CsCl-type CsI (Pm-3m): theory against experiment

Electronic dielectric constant: measured: 3.03 (CsCl type); 3 (CsCl type, infrared reflectivity oscillator fit); 3.04 (infrared optical spectra) | calculated: HSE06+D3 3.27; RPBE 2.88; r2SCAN+rVV10 with independent particles and r2SCAN+rVV10's gap, on the r2SCAN+rVV10 structure 3.5; DFT-HSE06 3.03; DFT (LDA) 3.707; PBE0 3.03; r2SCAN+rVV10 with independent particles and G0W0's gap, on the r2SCAN+rVV10 structure 3.06; revPBE+D3 3.22; r2SCAN with spin-orbit coupling, by independent particles and with the shift to HSE06's gap, on the r2SCAN+rVV10 structure 3.37; DFT-PBEsol 3.5; DFT-PBE 3.195; r2SCAN+rVV10 with independent particles and HSE06's gap, on the r2SCAN+rVV10 structure 3.37; B3LYP 2.86; DFT-r2SCAN 3.2
Poisson's ratio: measured: 0.27 (cubic, 293 K, polycrystalline average calculated from single-crystal elastic data); 0.256 (CsCl type, 300 K, Hill average of measured single-crystal constants, ultrasonic pulse) | calculated: DFT-r2SCAN 0.246; BEEF-vdW 0.248; DFT-PBE 0.266; SCAN 0.247; r2SCAN+D4 0.243; DFT (LDA) 0.252; PBE0 0.252; revTPSS 0.227; r2SCAN+rVV10 0.239; optB86b-vdW 0.236; RPBE 0.309; DFT-HSE06 0.258; MS2 0.245; DFT-PBEsol 0.244
Cohesive energy: measured: 2.7 eV per atom (from formation heats); 2.67 eV per atom (bcc) | calculated: AFQMC on cohesion (with the RPA's size correction) 2.89 eV/atom; DFT-PBE 2.55 eV/atom; r2SCAN+rVV10 2.92 eV/atom; diffusion Monte Carlo, on the r2SCAN+rVV10 structure 2.88 eV/atom; AFQMC, on the r2SCAN+rVV10 structure 2.89 eV/atom; diffusion Monte Carlo on cohesion (with LDA's fixed nodes) 2.93 eV/atom; DFT-r2SCAN 2.75 eV/atom
Highest zone-center phonon (calculated without LO-TO splitting): measured: 63.71 cm⁻¹ (measured phonon dispersion); 63.7 cm⁻¹ (give or take 1.7) | calculated: DFT-r2SCAN 57.6 cm⁻¹; MACE-MPA-0 (machine-learned potential) 52.64 cm⁻¹; r2SCAN+D4 59.9 cm⁻¹; PBE+D3(BJ) 58.06 cm⁻¹; DFT (LDA) 67.96 cm⁻¹; DFT-PBEsol 58.49 cm⁻¹; optB86b-vdW 64.2 cm⁻¹; revTPSS 53.6 cm⁻¹; PBE0 49 cm⁻¹; vdW-DF-cx 63.3 cm⁻¹; r2SCAN0 56.2 cm⁻¹; PET-OMAD-S (machine-learned potential) 53.88 cm⁻¹; DFT-HSE06 48.2 cm⁻¹; DFT-PBE 46.5 cm⁻¹
C44: measured: 6.44 GPa (CsCl type, single crystal, 286 K, adiabatic); 6.24 GPa (single crystal, 300 K) | calculated: optB86b-vdW 8.7 GPa; DFT-r2SCAN 6.6 GPa; DFT-PBE 4.1 GPa; r2SCAN+D3(BJ) 7.94 GPa; r2SCAN+rVV10 9 GPa; DFT-HSE06 4.4 GPa; DFT-PBEsol 7.2 GPa; vdW-DF-cx 8.6 GPa; DFT (LDA) 10.48 GPa; HSEsol 6.7 GPa; B3LYP 2.6 GPa; r2SCAN+D4 7.3 GPa; PBE0 4.6 GPa; r2SCANh 6.3 GPa
Shear modulus: measured: 7.3 GPa (CsCl type); 7.1 GPa (cubic, 293 K, polycrystal average from single-crystal data); 7.24 GPa (CsCl type, 298 K, Hill average of measured single-crystal constants, ultrasonic pulse); 7.2 GPa | calculated: vdW-DF3-opt2 9.05 GPa; DFT-HSE06 5.86 GPa; DFT-PBEsol 7.9 GPa; PBE0 5.99 GPa; revPBE 3.31 GPa; r2SCAN+D3 8.42 GPa; SevenNet-0 (machine-learned potential) 4.19 GPa; BLYP 3.54 GPa; DFT-r2SCAN 7.47 GPa; HSEsol 7.61 GPa; r2SCAN0 7.31 GPa; DFT (LDA) 10.1 GPa; MS2 7.13 GPa; DFT-PBE 5.48 GPa